First-principles data

PBE0 gives lithium bromide in P6_3/mmc, #194 a calculated smallest direct gap of 6.747 eV. When LiBr (Fm-3m) is measured, the band gap is 7.9 eV. DFT-PBEsol predicts that a two-dimensional (2D) nanosheet of Hf3Se5Te (uniaxially strained by +1.6% along a shortest lattice vector) has a calculated smallest direct gap of 1.135 eV. DFT-HSE06 gives LaIn2N3 in P-3m1, #164 a calculated smallest direct gap of 1.831 eV. HSE06@PBE predicts that Sn2SSe3 in P3m1, #156 has a calculated smallest direct gap of 1.538 eV. GW (G0W0@PBE) gives lithium hydroxide in P4/nmm, #129 (uniaxial strain ∥ [100]: -0.75%) a calculated smallest direct gap of 7.504 eV. HSE06@PBE gives potassium tetrabromopalladate(II) in P4/mmm, #123 a calculated smallest direct gap of 2.614 eV. Measurements on it find an optical gap of 1.82 eV (single crystal, 8 K, optical absorption). PBE0 predicts that Al2PAs in P-4m2 (+3.6% shear strain between [100] and [001]) has a calculated smallest direct gap of 2.741 eV. DFT-HSE06 predicts that Cd4S3Se in Amm2 (+3% uniaxial strain along [010], other dimensions held) has a calculated smallest direct gap of 1.665 eV. HSE06@PBE predicts that SnO in Pmn21 (+2.4% biaxial strain in the (010) plane) has a calculated smallest direct gap of 2.928 eV. Measurements on unstrained SnO (P4/nmm) find a smallest direct gap of 2.27 eV. vdW-DF-cx predicts that BTiN2Cl in I-4m2, #119 has a calculated smallest direct gap of 1.360 eV. DFT-HSE06 predicts that GeSiO4 in I-4m2 has a calculated smallest direct gap of 6.021 eV. HSE06@PBE gives Ru4Ge3Si in R3, #146 (biaxially strained by +1% in the (0001) plane) (remark: doubtful: the step to a band edge, which was taken from another method's bands, may not hold here) a calculated smallest direct gap of 0.334 eV. DFT-PBEsol predicts that Cd2ZnS2Se in P3m1, #156 (biaxially strained by +2.25% in the (0001) plane) has a calculated smallest direct gap of 0.688 eV. HSE06@PBE predicts that GeSi3O8 in C2, #5 (biaxially strained by +1% in the (100) plane) has a calculated smallest direct gap of 6.920 eV. DFT-HSE06 predicts that Zn2SSe in R3m, #160 has a calculated smallest direct gap of 2.702 eV. revPBE predicts that K2CuLaCl6 in Fm-3m (at 4 GPa) has a calculated smallest direct gap of 2.585 eV. HSE06@PBE predicts that Ruddlesden-Popper strontium orthostannate in I4/mmm, #139 (biaxially strained by +1% in the (001) plane) has a calculated smallest direct gap of 4.798 eV. As measured, unstrained Sr2SnO4 (Cmce) has an optical gap of 4.6 eV (roughly, at an unstated temperature, by optical absorption). RPBE gives Sr2TiSnO6 in P4mm (+2.25% biaxial strain in the (001) plane) a calculated smallest direct gap of 3.168 eV. HSE06@PBE gives cesium dihydrogen arsenate in P2_1/m, #11 a calculated smallest direct gap of 5.799 eV. DFT-PBE gives SnSi3O8 in C2, #5 a calculated smallest direct gap of 3.595 eV. DFT-r2SCAN predicts that perovskite cesium cadmium fluoride (+3.6% [001] uniaxial strain, lateral dimensions fixed) has a calculated smallest direct gap of 4.970 eV. B3LYP gives 2H-aluminum nitride (biaxially strained by +0.5% in the (10-10) plane) a calculated smallest direct gap of 5.962 eV. In the lab, unstrained AlN (2H, P63mc) shows a band gap of 6.2 eV (direct). DFT (LDA) gives GeBi4Te7 in P-3m1, #164 (uniaxial strain ∥ [1-100]: -0.75%) a calculated smallest direct gap of 0.396 eV. Experimentally, unstrained GeBi4Te7 (P-3m1) has a band gap of 0.21 eV (electrical resistivity). GW (G0W0@PBE) predicts that PtS in P42/mmc (+1.5% biaxial strain in the (001) plane) has a calculated smallest direct gap of 1.448 eV. Experiment gives unstrained PtS (P42/mmc) a band gap of 0.64 eV (thermal gap).